VWMoMn (P-43m) was studied in MACE-MPA-0 (machine-learned potential), where its mean atomic volume equals 14.2 A^3/atom.
Within PET-OMat-S (machine-learned potential), titanium dioxide (TiO2) (P3_121) is found to have a mean atomic volume of 20.2 A^3/atom. As measured, TiO2 (P42/mnm) has a volume of 10.40 Å³/atom (diffraction).
Within GGA-PBEsol, Na3MoO4 (sodium molybdenum oxide) (I-42m) is found to have a largest single-site spin moment (m_max) of 0.596 μ_B.
MnGeBr4 (C2/m) was studied in HSE, where its largest single-site spin moment (m_max) equals 4.657 μ_B.